* CsMnAs (P4/nmm): r²SCAN+D3(BJ) (remark: not the ground state; doubtful: it relaxed to a cell whose proportions differ from the given one's by over 8%) V/N 40 Å³/atom
* YScGeO5 (C2/c): MACE-MPA-0 (machine-learned potential) V/N 13 Å³/atom
* YRuSi (P4/nmm): DFT-HSE06 V/N 19 Å³/atom
* Y3AsS2 (P-3m1): PET-OMat-S (machine-learned potential) V/N 22 Å³/atom
* Hf2GaN (R3m), at 10 GPa: DFT-PBEsol V/N 14 Å³/atom
* Zr2NiS4 (Cm): MACE-MPA-0+D3(BJ) (machine-learned potential) V/N 19 Å³/atom
* SrCaZrPbO6 (R3), -1.6% uniaxial strain along [1-100]: r²SCAN+rVV10 V/N 14 Å³/atom
* ordered Rb0.75K0.25I (Cmmm), -3% biaxial strain in the (001) plane: DFT-PBEsol V/N 46 Å³/atom
* La3YTeSe3At4 (Cm): r²SCAN+D3(BJ) V/N 39 Å³/atom
* Ge3Si2C (I-4m2), -1% biaxial strain in the (001) plane: DFT-PBEsol V/N 18 Å³/atom
* Pd3Cu5 (Cmmm), +0.8% uniaxial strain along [001]: DFT-PBEsol V/N 13 Å³/atom
* Ti2Sn (P6_3/mmc), +1.5% biaxial strain in the (0001) plane: HSE12 V/N 18 Å³/atom [measured: unstrained Ti2Sn (P63/mmc): volume 17.81 Å³/atom (diffraction)]
* VRuIrGa (F-43m): DFT-r2SCAN V/N 14 Å³/atom
* 3R-NbS2 (R3m): GFN1-xTB (tight binding) (remark: doubtful: it relaxed to a cell whose proportions differ from the given one's by over 8%) V/N 16 Å³/atom
* Pb2TiSiO6 (P4/mmm): PBEsol+U V/N 11 Å³/atom
* Au2AgSi (R-3m): DFT-HSE06 V/N 17 Å³/atom